DFT results

MgAg2SiSe4 (space group Pmn21) | PBEsol | directionally averaged hole effective mass (harmonic mean): 0.528 mₑ | Hill shear modulus: 14.20 GPa | VRH Young's modulus: 39.02 GPa | VRH Poisson's ratio: 0.374 | v<sub>L</sub> (polycrystal): 3.768 km/s
ordered CaS<sub>0.5</sub>Te<sub>0.5</sub> (space group P4/mmm, no. 123) | vdW-DF-C09 | lowest optical-branch frequency at the BZ center (negative for an imaginary mode): 65.45 cm-1
H<sub>4</sub>NF (space group P6<sub>3</sub>mc, no. 186), at 12 GPa | HSE06 | mean atomic volume: 7.2 Å³ per atom [experiment: H4NF (P63mc) at ambient pressure: volume 10.17 Å³/atom (diffraction)]
L12 TiIr<sub>3</sub> (space group Pm-3m, no. 221) | PBEsol+DMFT | largest screened d-shell local moment in the paramagnetic phase: 0.075 μ_B | largest instantaneous d-electron local moment: 1.565 μ_B | m*/m<sub>band</sub>: 1.015
AgCNS (space group C2/c, no. 15), +1.5% shear strain between [010] and [100] | PBEsol (remark: without LO-TO splitting) | highest Γ-point phonon frequency: 2141 cm-1 [experiment: unstrained AgCNS (C2/c): highest zone-centre phonon 2150 cm⁻¹ (powder, Raman)]
TaCu<sub>2</sub> (space group Fmmm, no. 69) | vdW-DF-cx | ΔH<sub>f</sub>: 0.11 eV/atom
Ca<sub>2</sub>BeSbBi (space group Cmc2<sub>1</sub>, no. 36) | PBEsol | lowest optical-branch frequency at the BZ center (negative for an imaginary mode): 52.25 cm-1 | average lattice thermal conductivity at room temperature: 1.771 W/m-K | average lattice thermal conductivity of the isotopically pure crystal at room temperature: 1.782 W/m-K
ScMnCuPt (space group F-43m, no. 216) | HISS | DOS near E<sub>F</sub> (about ±0.2 eV): 0.411 states/eV per atom | spin polarisation near the Fermi level: -1.83 % | Hill shear modulus: 44.71 GPa | VRH Young's modulus: 119.2 GPa | elastic stiffness c11: 149.8 GPa | elastic stiffness c12: 103.6 GPa
Ca2RuNi2 (space group Immm) | TM | DOS near E<sub>F</sub> (about ±0.2 eV): 0.891 states/eV per atom
Ba<sub>2</sub>ZnO<sub>2</sub>BrCl (space group Cm, no. 8) | r2SCAN | mean atomic volume: 24.2 Å³ per atom
face-centered cubic Ag | LDA | DOS near E<sub>F</sub> (about ±0.4 eV): 0.269 states/eV per atom
TeO2 (space group Fdd2) | HSE06 | mean atomic volume: 16.2 Å³ per atom [experiment: TeO2 (P41212): volume 14.70 Å³/atom (diffraction)]
ordered Mo<sub>0.25</sub>W<sub>0.75</sub> (space group Immm, no. 71) | OFR2 | DOS near E<sub>F</sub> (about ±0.2 eV): 0.475 states/eV per atom | average Fermi velocity: 7.320 10⁵ m/s
ordered CuIn<sub>0.5</sub>Al<sub>0.5</sub>TeSe (space group P1, no. 1) | LDA | ΔH<sub>f</sub>: -0.39 eV/atom
PdAg (space group P-6m2, no. 187) | HSE06 (remark: doubtful: it includes the strain energy of another functional's geometry) | ΔH<sub>f</sub>: -0.12 eV/atom
ordered CuIn<sub>0.5</sub>Ga<sub>0.5</sub>SeS (space group Fmm2, no. 42) | SevenNet-l3i5 (machine-learned potential) | lowest optical-branch frequency at the BZ center (negative for an imaginary mode): 58.68 cm-1
MoAu<sub>5</sub> (space group Cmmm, no. 65) | MACE-MPA-0 (machine-learned potential) (remark: not the ground state) | Hill shear modulus: 31.76 GPa | VRH Young's modulus: 88.79 GPa | VRH Poisson's ratio: 0.398 | v<sub>L</sub> (polycrystal): 3.331 km/s | polycrystalline transverse sound velocity: 1.372 km/s | elastic Debye temperature θ<sub>D</sub>: 177.3 K
Cs2HfCl4Br2 (space group C2/m) | HSE06 | mean atomic volume: 35.1 Å³ per atom
AgAuCuSbS4 (space group P222) | MGGAC | theoretical band gap: 0.83 eV
Ta<sub>2</sub>Hf<sub>3</sub>VC<sub>3</sub> (space group P3m1, no. 156) | HSE06 | mean atomic volume: 14.5 Å³ per atom
zinc-blende GaN, +2% biaxial strain in the (110) plane | PBEsol | lowest optical-branch frequency at the BZ center (negative for an imaginary mode): 500.9 cm-1 | average lattice thermal conductivity at room temperature: 162.0 W/m-K | average lattice thermal conductivity of the isotopically pure crystal at room temperature: 220.0 W/m-K [experiment: unstrained GaN (wurtzite, P63mc): thermal conductivity 2.2 W/(cm K), or 220 W/(m K) (300 K)]
LiSrSb (space group P4/nmm, no. 129) | r2SCAN | ρ<sub>calc</sub>: 4.286 g/cm^3 | mean nearest-neighbour (NN) spacing: 3.043 angstrom | lattice parameter a: 4.762 angstrom | cell length c: 7.392 angstrom | average distance from the Sr site to its 10 nearest neighbors: 3.457 angstrom
Mn<sub>3</sub>SnGe<sub>2</sub> (space group P6/mmm, no. 191) | PBEsol | DOS near E<sub>F</sub> (about ±0.2 eV): 0.490 states/eV per atom | spin polarisation near the Fermi level: -14.50 % | Hill shear modulus: 88.51 GPa | VRH Young's modulus: 220.1 GPa | elastic stiffness c11: 281.4 GPa | elastic stiffness c12: 93.57 GPa
Te<sub>2</sub>Se (space group R3m, no. 160), at 1.5 GPa | r2SCAN+D3(BJ) | mean atomic volume: 29.4 Å³ per atom
CaBeSe<sub>2</sub> (space group Cm, no. 8) | PBEsol (remark: doubtful) | m<sub>e</sub>*: 0.65 mₑ
SrW<sub>2</sub>O<sub>6</sub> (space group C2/m, no. 12), -1.5% biaxial strain in the (001) plane, other dimensions held | HISS+SOC | lowest optical-branch frequency at the BZ center (negative for an imaginary mode): 115.4 cm-1
BaZnBO3F (space group P-6) | PBEsol | lowest optical-branch frequency at the BZ center (negative for an imaginary mode): 113.4 cm-1 | mean electronic dielectric constant ε<sub>∞</sub>: 3.125 | static refractive index n(0) averaged over directions: 1.768 | signed birefringence (n<sub>ε</sub> − n<sub>ω</sub>): -0.050
ordered LaP<sub>0.5</sub>Sb<sub>0.5</sub> (space group P4/mmm, no. 123) | PET-OMat-S (machine-learned potential) (remark: without LO-TO splitting) | highest Γ-point phonon frequency: 156 cm-1
AgPt<sub>2</sub>Ga (space group I4/mmm, no. 139) | mBEEF | DOS near E<sub>F</sub> (about ±0.2 eV): 0.257 states/eV per atom | average Fermi velocity: 10.03 10⁵ m/s
Na<sub>4</sub>InI<sub>5</sub> (space group Immm, no. 71), on the lattice of Na4AgI5 | PBEsol (remark: without LO-TO splitting) | highest Γ-point phonon frequency: 174 cm-1
LiMg<sub>2</sub>AlSe<sub>4</sub> (space group I-4, no. 82) | optB88-vdW | bulk modulus: 43 GPa
KGeH<sub>3</sub> (space group R3m, no. 160) | HLE17 | directionally averaged hole effective mass (harmonic mean): 0.556 mₑ